Calculated properties

AlBNP in Cm | DFT (PBEsol) | near-Fermi-level density of states (DOS, window half-width ≈ 0.2 eV) 0.129 states/eV per atom
beta-Si3N4 | hybrid DFT (HSE06) | calculated lowest direct bandgap 5.891 eV; vs experiment: Si3N4 (cubic spinel, Fd-3m): band gap = 4.8 eV (powder, soft X-ray absorption and emission spectroscopy)
ilmenite-type MgGeO3 in R-3, (0001) surface, 18.3 Å film | DFT (PBEsol) | average nearest-neighbor distance ⟨d_NN⟩ 1.907 angstrom | film thickness t from the outermost nuclear positions 16.61 angstrom | minimum atomic pair distance r_min 1.857 angstrom
alpha-cristobalite SiO2(100) slab in P41212, 10.1 Å thick film | DFT (r2SCAN) | valence band maximum below the vacuum level 8.08 eV; vs experiment: SiO2 (amorphous): ionisation energy = 9.4 eV
cubic SnMg2(111) slab, 11.7 Å thick film | optB88-vdW | valence band maximum below the vacuum level 3.09 eV
ordered Hf0.75Ti0.25O2 in Immm | DFT (PBEsol) | frequency of the highest optical mode at Γ in the computed cell 804.1 cm⁻¹ | mixing enthalpy with respect to P42/mnm TiO2 and P42/mnm HfO2 17.74 meV/atom
AlInO3 in R32 | MACE-MPA-0 (machine-learned potential) | Hill shear modulus 86.39 GPa | modulus of elasticity (Hill average) 224.4 GPa | C11 331.7 GPa | C12 156.4 GPa | C13 109.3 GPa | C33 277.4 GPa
GeC in P3m1, neutral Ge-site vacancy (site 4 of 5), 30-atom simulation cell | DFT-LDA (remark: doubtful) | net spin magnetisation per cell 0.003 Bohr magnetons
ordered Sn0.5Ge0.5O2 in I-4m2, neutral O-site vacancy (next to 1 Ge and 2 Sn), 30-atom simulation cell | DFT (PBE) | calculated maximum gap around the Fermi energy 1.276 eV | calculated E_LUMO − E_HOMO 1.276 eV
SnZrTe4 in C2/m | vdW-DF | near-Fermi-level density of states (DOS, window half-width ≈ 0.4 eV) 0.460 states/eV per atom
ordered MoSe0.5Te1.5 in P3m1 | rSCAN | calculated maximum gap around the Fermi energy 0.688 eV | calculated E_LUMO − E_HOMO 0.688 eV
Bi2SeSCl2 in Pmc21 | PBE+D3(BJ) | mean interatomic distance between selenium and its 3 nearest neighbouring atoms 2.797 angstrom
CuO in P42/mmc, (101) surface, 5.0 Å film | DFT (r2SCAN) (remark: doubtful: it includes the strain energy of another functional's geometry) | surface formation energy 0.68 J/m^2
HfPI in P3m1 | PBE+D3(BJ) | lattice parameter a 3.806 angstrom | lattice constant c 6.253 angstrom | density 7.121 g/cm^3 | average nearest-neighbor distance ⟨d_NN⟩ 2.678 angstrom | mean interatomic distance between hafnium and its 3 nearest neighbouring atoms 2.514 angstrom
ordered Hf0.5Ti0.5Si in P21/m | SevenNet-0 (machine-learned potential) | volume 16.2 Å3/atom
SnGeSi4 in P3m1 | DFT (PBE) | lowest zone-center optical phonon frequency (negative if imaginary) 57.06 cm⁻¹
WSSe, Cl atom occupying a S lattice site in a sheet, 1/12 substitution | DFT (PBEsol) | lattice parameter a 3.203 angstrom | cell length b 5.539 angstrom | vertical distance between the top and bottom atoms 3.422 angstrom | average distance from the impurity site to the 3 nearest atoms 2.490 angstrom | relative change in area per atom -0.313 %
tetragonal TiSrO3 in I4/mcm | DFT (r2SCAN) | volume 12.0 Å3/atom; vs experiment: volume = 11.84 Å³/atom (diffraction)
MnP-type PtSi(010) slab, 7.3 Å thick film | DFT-LDA | near-Fermi-level density of states (DOS, window half-width ≈ 0.2 eV) 0.385 states/eV per atom
LiIO3 in P63, neutral Li-on-I antisite, 30-atom simulation cell | PBEsol+D3(BJ) | net spin magnetisation per cell 2 Bohr magnetons | largest on-site spin moment 0.193 Bohr magnetons
PtAs2(10-11) slab in P-3m1, 7.8 Å thick film | DFT (PBE) | surface formation energy 0.55 J/m^2
AlIn2Sb2As(11-20) slab in P3m1, 11.1 Å thick film | HSEsol | valence band maximum below the vacuum level 5.25 eV
BiSbSeTe2 in R3m, nanosheet, N = 2 layers | HSE06@PBE | calculated electronic band gap 0.67 eV
C in C2/m, neutral H interstitial, 36-atom simulation cell | r²SCAN+rVV10 | net spin magnetisation per cell 1 Bohr magnetons | largest on-site spin moment 0.371 Bohr magnetons